Simulation summary

Crystal  Symmetry  Method  Remark  Magnetic moment [μB/atom]  experiment
Nb5Ge3  I4/mcm  B3LYP  -  0.00  -
rock-salt YbAs  -  vdW-DF3-opt2  -  0.00  -
PbFe12O19  P63/mmc  r²SCAN  -  0.62  saturation moment per atom = 0.613 μB (magnetoplumbite, low temperature)
Fe2P  P-62m  r2SCAN+D4  -  1.04  saturation moment per atom = 0.9567 μB (hexagonal Fe2P type, magnetisation)
Ti5Ge3  P63/mcm  OFR2  -  0.00  -
C14 TiCr2  P63/mmc  SCAN  -  0.00  -
Cr3C2  Pnma  HSEsol  in its own antiferromagnetic order  0.00  -
TaCl3  C2/m  SCAN  -  0.00  -